At the hybrid DFT (HSE06) level, Mg2BeS3 (Cc) shows a computed lowest direct band-gap energy E_dir of 4.604 eV. According to HSE12s, wolframite-type InVO4 (No. 13) (+1.5% biaxial strain in the (100) plane) has a computed lowest direct band-gap energy E_dir of 3.221 eV. According to DFT (PBEsol), trigonal KNaTeBr6 (No. 149) has a computed lowest direct band-gap energy E_dir of 2.637 eV. According to hybrid DFT (HSE06), cubic TiMnRhSn (No. 216) has a computed lowest direct band-gap energy E_dir of 1.369 eV. At the hybrid DFT (HSE06) level, tetragonal ordered In0.5Ga0.5N (No. 122) (+0.5% biaxial strain in the (001) plane) shows a computed lowest direct band-gap energy E_dir of 1.455 eV. Experiment gives In0.5Ga0.5N (alloy, wurtzite, P63mc) a band gap of 1.75 eV (film, 295 K, optical absorption). At the sX-LDA level, LiTlCl2 (Cmcm) (+3% biaxial strain in the (010) plane, other dimensions held) shows a computed lowest direct band-gap energy E_dir of 4.288 eV. At the PBEsol+U level, monoclinic PbGe3O8 (No. 10) shows a computed lowest direct band-gap energy E_dir of 0.439 eV. According to LAK, alpha-SnS (No. 62) (-1.5% biaxial strain in the (001) plane) has a computed lowest direct band-gap energy E_dir of 1.624 eV. As measured, unstrained SnS (orthorhombic puckered-layer (Pmcn), Pnma) has a smallest direct gap of 1.28 eV (300 K, polarized reflection/transmission). According to r2SCAN50, monoclinic RbH2PO3S (No. 8) has a computed lowest direct band-gap energy E_dir of 8.695 eV. At the GFN1-xTB (tight binding) level, w-BAs (at 12 GPa) shows a computed lowest direct band-gap energy E_dir of 2.644 eV. Measurements on BAs (F-43m) at ambient pressure find a smallest direct gap of 4.12 eV (298 K, ellipsometry). At the HISS level, Zr2N2Se (P63/mmc) shows a computed lowest direct band-gap energy E_dir of 2.961 eV. At the hybrid DFT (HSE06) level, trigonal ordered ZnS0.5Se0.5 (No. 156) shows a computed lowest direct band-gap energy E_dir of 2.683 eV. At the PBE0 level, tetragonal ordered Mg0.25Cd0.25Zn0.5Te (No. 115) shows a computed lowest direct band-gap energy E_dir of 2.784 eV. At the GW (G0W0@HSE06) level, orthorhombic Y2WN4 (No. 70) shows a computed lowest direct band-gap energy E_dir of 2.329 eV. At the HSE06+D3(BJ) level, NbS2Cl2 (C2/m) (on the lattice of NbSe2Cl2) shows a computed lowest direct band-gap energy E_dir of 2.411 eV. According to DD-PBE0, GaAl3P4 (P3m1) has a computed lowest direct band-gap energy E_dir of 2.687 eV. According to mTASK, cubic SrY2O4 (No. 227) has a computed lowest direct band-gap energy E_dir of 6.629 eV. In the lab, SrY2O4 (Pnma) shows a band gap of 6.1 eV (vacuum-ultraviolet reflectance). According to r2SCAN0, Cd3HgS4 (R3m) has a computed lowest direct band-gap energy E_dir of 2.340 eV. According to DD-r2SCANH, monoclinic Rb2Zn2OSe2 (No. 12) (+2% uniaxial strain along [100], other dimensions held) has a computed lowest direct band-gap energy E_dir of 3.794 eV. According to hybrid DFT (HSE06), tetragonal RbLiHgSe2 (No. 119) has a computed lowest direct band-gap energy E_dir of 1.597 eV. According to hybrid DFT (HSE06), monoclinic ordered Sc0.5In0.25Al0.25N (No. 12) has a computed lowest direct band-gap energy E_dir of 2.945 eV. According to HISS, In2Ga2AsSbP2 (Pm) (at 2 GPa) has a computed lowest direct band-gap energy E_dir of 1.162 eV. According to RS-DDH, rhombohedral ordered Ga0.5Al0.5P0.75Sb0.25 (No. 160) (+6.75% shear strain between [0001] and [1-100]) has a computed lowest direct band-gap energy E_dir of 0.741 eV. According to SCAN0, tetragonal Cs3Ag2Cl (No. 123) has a computed lowest direct band-gap energy E_dir of 2.064 eV.